1. trigonal InAl5N6 in P3m1, nitrogen-site silicon (Si_N) (site 6 of 6), 1 in 24: MACE-MPA-0 (machine-learned potential) substitution energy 4.6 eV
2. hexagonal ReB2 in P63/mmc, (10-10) surface, 10.0 Å film: MACE-MPA-0 (machine-learned potential) surface energy 2.6 J m⁻²
3. Li2NbBiO6 in R3: r2SCAN+rVV10 (remark: doubtful: the cell and its end members may not have kept one structure) enthalpy of mixing ΔH_mix from the R-3 end members LiNbO3 and LiBiO3 48.06 meV/atom
4. monoclinic Nb4As3P(010) in Cm, 3.4 Å film: DFT-PBEsol surface energy 2.1 J m⁻²
5. tetragonal ZrAgZnC2(100) in I-4m2, 4.1 Å film: DFT-PBE surface energy 0.9 J m⁻²
6. AlB2P2As in P3m1: DFT-PBE wavenumber of the lowest-lying optical phonon at the Brillouin zone centre (negative if imaginary) 109.4 cm-1, mean clamped-ion dielectric constant 9.966
7. orthorhombic SiGe in I2_12_12_1, silicon-site antimony (Sb_Si) (site 2 of 2), 1 in 16: DFT-r2SCAN unit-cell parameter a 5.593 Å, lattice parameter b 5.593 Å, c-axis lattice parameter 11.11 Å, mean dopant–neighbour distance over the 4 closest atoms 2.597 Å, per-atom volume change ΔV/V_0 1.817 %
8. trigonal In3GaSe4 in P3m1, selenium-site antimony (Sb_Se) (site 2 of 4), 1 in 16: PBE+D3(BJ) (remark: doubtful) M_tot per cell 0.316 μB, maximum site-projected spin moment 0.026 μB
9. TiSeS, sheet: DFT-PBE (remark: doubtful: the cell and its end members may not have kept one structure) mixing energy relative to isostructural TiS2 and TiSe2 sheets -7.321 meV/atom
10. shandite-type Rh3Pb2Se2: DFT-r2SCAN unit-cell parameter a 5.778 Å, c-axis lattice parameter 14.61 Å; vs lab value: a = 5.724 Å (X-ray diffraction)
11. beta1-trinickel silicide, silicon-site zinc (Zn_Si), 1 in 8: DFT-PBE substitution energy 1.4 eV
12. trigonal Ta2Se3Te in P3m1, selenium-site bismuth (Bi_Se) (site 2 of 6), 1 in 18: DFT (LDA) (remark: doubtful: it includes the strain energy of another functional's geometry) substitution energy 1.9 eV
13. tetragonal ditantalum nitride (Ta2N) in I4_1/amd, (110) face, 6.2 Å film: DFT (LDA) density of electronic states g(E) within roughly 0.2 eV on either side of the Fermi level 0.834 states/eV per atom
14. monoclinic Ni2Al5 in C2/m: EAM (force field) (remark: doubtful: it relaxed to a cell whose proportions differ from the given one's by over 8%; without LO-TO splitting) highest phonon wavenumber at q = 0 (without LO–TO splitting) 382 cm-1
15. orthorhombic In3GaP4 in Amm2, gallium-site iron (Fe_Ga), 1 in 4: DFT-r2SCAN (remark: doubtful: it includes the strain energy of another functional's geometry) substitution energy 1.6 eV
16. triclinic Co3NiSi8 in P-1, silicon-site arsenic (As_Si) (next to 2 Co and 2 Ni), 1 in 24: DFT (LDA) density of electronic states g(E) within roughly 0.4 eV on either side of the Fermi level 0.259 states/eV per atom